- h-BN in P63/mmc, +1.5% biaxial strain in the (0001) plane: LDA cell volume per atom 9.0 Å³/atom; vs observed: unstrained BN (P63/mmc): volume = 9.04 Å³/atom (diffraction)
- Cs₂Cu₂Cl₃I₃ in Cm, no. 8: PBE spin polarisation in the vicinity of the Fermi level -37.36 %